Calculated properties

Ga5Al3Sb8 in Cm, Sn substituting for Sb (site 2 of 8), sublattice concentration 1/24 by r2SCAN+D3(BJ)-ATM -> calculated largest energy gap near the Fermi level 0.378 eV, calculated HOMO-LUMO gap 0.000 eV
chalcopyrite CuBS2, Ta substituting for Cu, sublattice concentration 1/8 by DD-r2SCANH -> calculated largest energy gap near the Fermi level 1.256 eV, calculated HOMO-LUMO gap 0.821 eV [experiment: undoped CuBS2 (I-42d): band gap 3.61 eV (powder, UV-Vis diffuse reflectance)]
InAlP2 in Cm, As substituting for P (site 1 of 6), 1 in 18 by evGW0@r2SCAN -> calculated largest energy gap near the Fermi level 2.142 eV, calculated HOMO-LUMO gap 2.142 eV [experiment: Al0.5In0.5P (alloy, F-43m): smallest direct gap 2.61 eV (film, 6e+17 carriers per cm³, p-type cladding layer in laser structure, photoreflectance)]
Mo3S5Te, Se substituting for S (site 3 of 5) in a sheet, sublattice concentration 1/15 by HSEsol -> calculated largest energy gap near the Fermi level 2.095 eV, calculated HOMO-LUMO gap 2.095 eV